DFT results

With DFT-PBEsol, we obtain for PbSeSnTe (space group R3m) a lattice parameter a of 4.381 Å and a lattice parameter c of 21.44 Å.
In experiments on Bi2O2Se (I4/mmm), a = 3.886, c = 12.207 Å (high-resolution X-ray diffraction). With DFT-PBEsol, we obtain for Bi2O2Se (space group I4/mmm) a lattice parameter a of 3.877 Å, a lattice parameter c of 12.15 Å, a D_calc of 9.618 g/cc, an average nearest-neighbor distance of 2.506 Å and a minimum interatomic distance of 2.317 Å.
Calculations on ordered Sc2In0.5Ga0.5 (space group P-6m2) with DFT-PBE yield a lattice parameter a of 4.951 Å, a lattice parameter c of 6.211 Å, a D_calc of 4.588 g/cc, an average nearest-neighbor distance of 2.924 Å and a minimum interatomic distance of 2.859 Å.
With DFT-PBE, we obtain for a substitutional Pb impurity at the Ga site (site 2 of 2) in monoclinic Ga2Se3 (substituted fraction x = 1/12) a lattice parameter a of 6.900 Å, a lattice constant b of 12.11 Å, a lattice parameter c of 6.891 Å, a mean dopant-site bond length (CN = 4) of 2.820 Å and a relative change in volume per atom of 3.182 %.